DFT results

When h-BN in P6$_{3}$/mmc (+1.5% (0001) biaxial strain) is calculated with rev-vdW-DF2, the volume is 9.2 A^3/atom. In the lab, unstrained BN (P63/mmc) shows a volume of 9.04 Å³/atom (diffraction).
We ran PBE on Mg$_{2}$SnGeO$_{6}$ in R3 and found that its volume is 10.7 A^3/atom.
We ran PBE on GeSi$_{4}$C$_{4}$Sn in Imm2 (+1% (001) biaxial strain) and found that its volume is 13.3 A^3/atom.
We ran MACE-MPA-0 (machine-learned potential) on CoRh$_{4}$Al$_{5}$ in P4/m (at 20 GPa) and found that its volume is 12.2 A^3/atom.